Simulation summary

- AlIn$_2$Se$_2$Te [Cm]: rev-vdW-DF2 m$_e$* 0.10 mₑ
- CaS [P6$_3$/mmc]: MACE-MPA-0 (machine-learned potential) volume per atom 28.7 Å³ per atom; vs expt.: CaS (Fm-3m): volume 23.03 Å³/atom (diffraction)
- SbNO2F6 [Cmmm], at 2 GPa: HSE06+D3 (remark: doubtful: two programs disagree under rev-vdW-DF2) b-axis length 6.762 Å, ΔV/V$_0$ -10.42 %; vs expt.: SbNO2F6 (Cmmm): a = 6.812, b = 7.352, c = 5.566 Å (150 K, X-ray diffraction, on the paper's own axes)
- Ni$_3$Pd$_3$Pt$_2$ [R3m], same cell size and shape as Fe$_3$Pt$_2$Ni$_3$: PBEsol nearest-neighbor distance averaged over all atoms 2.521 Å, average nearest-neighbor distance at the 12-coordinate Pd site 2.605 Å
- AlGa$_2$HfZn$_3$ [C2/m], C2/m configuration, 33% heteroatomic pairs: vdW-DF electronic density of states near the Fermi level (within about 0.4 eV) 0.274 states/eV per atom
- B$_4$Mo$_3$V [Cmc2$_1$], Cmc21 configuration, 40% heteroatomic pairs: r2SCAN+SOC (remark: doubtful: it includes the strain energy of another functional's geometry) total-energy difference E − E(ordered Pm) 3.411 meV/atom
- In$_2$Ni$_3$Se$_2$ [R$\bar{3}$m], (0001) in-plane biaxial strain of +1%: r2SCAN volume per atom 17.4 Å³ per atom
- AlBaGeH [P3m1], uniaxially strained by +0.5% along [0001]: PBEsol (remark: doubtful) static dielectric constant κ 20.3
- Au$_3$Ni$_4$ [I4/mmm], ISPIN = 1: r2SCAN-L electronic density of states near the Fermi level (within about 0.4 eV) 1.442 states/eV per atom
- CrCs$_2$F$_6$Li [P$\bar{3}$m1]: HSE06 magnetic moment per atom 0.30 μ_B/atom
- Al$_2$As$_5$BGa$_2$ [R3m], ε = -3.6% along [0001], all other strain components zero: r2SCAN strain energy per atom 15.95 meV/atom, σ (uniaxial, tension positive) -6.891 GPa
- Rh2CoAl4 [P4/mmm]: MACE-MPA-0 (machine-learned potential) bulk modulus 156 GPa
- Ge$_3$PtSr [I4mm], -4.5% equibiaxial strain in (001), other strain components zero: PET-OMat-S (machine-learned potential) strain energy per atom 51.75 meV/atom, mean in-plane stress (negative in compression) -9.641 GPa
- AlGaInSb$_3$ [Cm], uniaxially strained by -1.5% along [001]: HSE06 longest Sb–neighbour distance in the first coordination sphere 2.826 Å, average lateral strain 0.486 %
- AgCl$_3$K [R$\bar{3}$c], (0001) in-plane biaxial strain of +1.6%: HSE06 theoretical band-gap energy 0.00 eV
- ClO$_3$RbU [P2$_1$/m], uniaxially strained by +2% along [100]: HSE06 theoretical band-gap energy 3.82 eV
- Mg$_2$SSe$_4$TeZn$_4$ [Cm]: LDA (remark: doubtful: it includes the strain energy of another functional's geometry) E$_{form}$ -0.77 eV/atom
- Cd$_3$SeTe$_5$Zn$_3$ [P2/m]: r2SCAN density 6.821 g/cm³, nearest-neighbor distance averaged over all atoms 2.787 Å, a 7.172 Å, b-axis length 4.149 Å, c-axis length 10.23 Å, conventional unit-cell parameter β 91.86 °
- Mg2SeS [Pmc21]: HSE06 threshold energy for strong absorption (10 per micrometer) 5.272 eV, optical reflectivity at a wavelength of 589 nm 12.12 %, refractive index at a wavelength of 589 nm 2.068, extinction coefficient κ (λ = 589 nm) 0.000, refractive index at a wavelength of 193 nm 2.924, extinction coefficient κ (λ = 193 nm) 1.230
- scheelite GeHfO$_4$: MN12-L threshold energy for strong absorption (10 per micrometer) 5.641 eV, optical reflectivity at a wavelength of 589 nm 11.76 %, refractive index at a wavelength of 589 nm 2.044, extinction coefficient κ (λ = 589 nm) 0.000, refractive index at a wavelength of 193 nm 2.453, extinction coefficient κ (λ = 193 nm) 0.336
- CoNiSn [F$\bar{4}$3m]: PBEsol (remark: not the ground state) volume per atom 15.3 Å³ per atom; vs expt.: CoNiSn (P63/mmc): volume 12.76 Å³/atom (diffraction)
- rock-salt FNa [Fm$\bar{3}$m], (001) in-plane biaxial strain of -0.8%: PBEsol m$_e$* 0.56 mₑ
- Br$_6$CdCrK [P312]: HSE06 theoretical band-gap energy 3.32 eV
- BaGe3Te4 [Pm]: PBEsol E$_{form}$ -0.45 eV/atom
- FeLiLu$_2$O$_6$ [R$\bar{3}$], ↑↑↓: r2SCANh largest on-site spin moment 2.554 Bohr magnetons, relative energy ΔE (FM start = 0) -5.292 meV per Fe atom
- foordite (Nb$_2$O$_6$Sn): vdW-DF theoretical minimum direct band gap 1.907 eV
- AuIn$_4$La$_{12}$Pd [P$\bar{6}$2m], (0001) in-plane biaxial strain of -1.5%: PBEsol electronic density of states near the Fermi level (within about 0.4 eV) 1.201 states/eV per atom, mean in-plane stress (negative in compression) -0.821 GPa
- Co$_2$PtSi$_5$Ti [P3m1]: PET-OMat-S (machine-learned potential) G$_{VRH}$ 54.95 GPa, polycrystalline Young's modulus (Hill) 148.1 GPa, elastic tensor component C$_{11}$ 228.4 GPa, elastic tensor component C$_{12}$ 120.2 GPa, elastic tensor component C$_{13}$ 132.8 GPa, elastic tensor component C$_{33}$ 235.2 GPa
- AlLiS$_4$Si [I$\bar{4}$]: vdW-DF-cx theoretical minimum direct band gap 3.653 eV
- Co$_5$Cr [P4/mmm]: MEAM (force field) elastic Debye temperature θ$_D$ 430.9 K
- RuTa [P4/mmm], uniaxially strained by -1.5% along [001]: WC electronic density of states near the Fermi level (within about 0.2 eV) 1.025 states/eV per atom, mean Fermi velocity ⟨v$_F$⟩ 4.645 10⁵ m/s
- NbPd$_{12}$Sb$_2$Zr [I4/mmm], uniaxially strained by -0.8% along [100]: HSE06 electronic density of states near the Fermi level (within about 0.4 eV) 0.364 states/eV per atom